## antifluorite dimagnesium carbide
r²SCAN results
shear modulus G: 89 GPa
tensile modulus: 205 GPa

## Zn5Se4S (130) (space group I-4, tetragonal)
r²SCAN+rVV10 results
surface energy per unit area: 0.74 J m⁻²

## TmFe4B (space group P6/mmm)
r²SCAN results
formation enthalpy: -0.20 eV atom⁻¹

## NaGdCu2F8 (space group I422, tetragonal)
r²SCAN+U results
mean atomic volume: 12.5 Å³ per atom

## Mo6ZnSi (211) (space group Pm-3, cubic)
r²SCAN results
E_vac − EF: 4.19 eV

## Mn2Pd7Sn3 (116) (space group I4/mmm, tetragonal)
r²SCAN results
E_vac − EF: 4.55 eV

## HfMoN2 (space group Pnma)
PBEsol+DMFT at 600 K results
relative DMFT spectral weight of the magnetic ions at the poorer gap edge (taken as 0 for no gap or a gap set by a wide band): 0.00 %

## CsTa(PO4)2 (space group C2/m, monoclinic)
HSE results
theoretical bandgap: 5.16 eV

## TaVO4 (space group I41md, tetragonal)
r²SCAN results
formation enthalpy: -2.94 eV atom⁻¹

## Ag2HgGeSe2S2 (space group C2)
r²SCAN+rVV10 results
bulk modulus B: 41 GPa

## Hf3Te4 (11-20) (space group P63/m, hexagonal)
r²SCAN results
E_vac − EF: 3.99 eV

## NiSi2 (space group Fm-3m)
r²SCAN results
mean linear thermal expansion coefficient at 300 K within the full quasi-harmonic approximation (r2SCAN): 10.3 ×10⁻⁶ K⁻¹
percentage of the positive CTE contribution offset by negative-Grüneisen modes at 300 K (r2SCAN): 0.00 %
experiment: linear thermal expansion coefficient = 12.06 10⁻⁶/K

## PbZr2O2 (space group I4/mmm)
HSE results
magnetization M: 0.00 μ_B/atom

## LiNiO2 (lithium nickel oxide) (space group C2/m, monoclinic)
r²SCAN+DMFT at 600 K results
share of the density of states projected onto magnetic ions at the poorer edge of that gap: 0.00 %

## LiSrN (space group P42/mmc)
r²SCAN results
mean atomic volume: 18.0 Å³ per atom

## Y2Ir6B (space group Fm-3m)
r²SCAN results
bulk modulus B: 239 GPa

## V3N2 (space group R-3c, rhombohedral)
r²SCAN+DMFT at 600 K, paramagnetic results
DMFT mass enhancement: 1.28
Sommerfeld coefficient γ per formula unit from DMFT: 9.8 mJ/(mol K²)
instantaneous local moment (DFT+DMFT): 1.755 μB
charge gap of the paramagnetic DMFT solution: 0.0 eV

## dolomite-type SrSn(BO3)2 (space group R-3)
r²SCAN results
mean atomic volume: 11.9 Å³ per atom
experiment: volume = 11.82 Å³/atom (diffraction)

## Y3InN2 (space group P63/mmc, hexagonal)
r²SCAN results
ρ_calc: 5.98 g/cm³
formation energy with respect to competing phases: 49 meV atom⁻¹
E_coh: 5.53 eV atom⁻¹
total DOS at the Fermi energy: 0.32 per eV per atom

## Fe5Ga3Ge2 (space group Cmcm, orthorhombic)
PBEsol+DMFT at 600 K with a fixed double counting, paramagnetic results
charge gap of the paramagnetic DMFT solution: 0.0 eV
DMFT mass enhancement: 2.86
Sommerfeld coefficient γ per formula unit from DMFT: 131.1 mJ/(mol K²)
largest unscreened (instantaneous) local moment along one axis within DMFT: 2.11 μB
maximum persistent local moment μ_loc (one Cartesian component, paramagnetic DMFT): 1.36 μB

## K2Ca3I8 (space group C2/m, monoclinic)
r²SCAN+rVV10 results
ρ_calc: 3.49 g/cm³
formation energy with respect to competing phases: 29 meV atom⁻¹
E_coh: 3.31 eV atom⁻¹

## (HI)(I2) (space group P-1, triclinic)
HSE results
theoretical smallest direct gap: 1.74 eV

## TaMoCo6 (space group P-6m2)
r²SCAN results
shear modulus G: 110 GPa
tensile modulus: 284 GPa

## ZrTa3C4 (space group R-3m, rhombohedral)
r²SCAN results
shear modulus G: 221 GPa
tensile modulus: 535 GPa

## SbI (antimony monoiodide) (space group C2/m, monoclinic)
the RPA on formation and cohesion (on r²SCAN's orbitals) results
RPA atomization energy per atom: 2.15 eV atom⁻¹
formation energy in the random phase approximation: -0.196 eV atom⁻¹

## Ba6Ni5O15 (space group R32)
r²SCAN+U results
remark: the magnetic order is undecided
maximum local moment m_max: 1.69 μB
saturation magnetic polarisation Js: 0.06 T
energy by which FM order is favored over the best competing order: 0.0 meV per magnetic atom

## Tl4V2O7 (space group P-3m1)
a fit to the RPA's screening (on r²SCAN's bands) results
inverse screening radius: 1.25 Å⁻¹

## Ag3AuS2 (space group R-3m, rhombohedral)
HSE results
theoretical bandgap: 2.72 eV

## TbThC (space group R3m, rhombohedral)
optB86b-vdW results
remark: 4f moments left out; the magnetic order is undecided
maximum local moment m_max: 0.05 μB
saturation magnetic polarisation Js: 0.07 T
absolute spin polarisation at the Fermi level: 17 %

## MnTeO3 (space group Pnma)
HSE results
magnetization M: 0.00 μ_B/atom

## Mn6FeGaN2 (space group Fm-3m, cubic)
r²SCAN results
formation enthalpy: -0.32 eV atom⁻¹

## Ca2MoO5 (110) (space group C2, monoclinic)
r²SCAN results
remark: may be polar
surface energy per unit area: 0.62 J m⁻²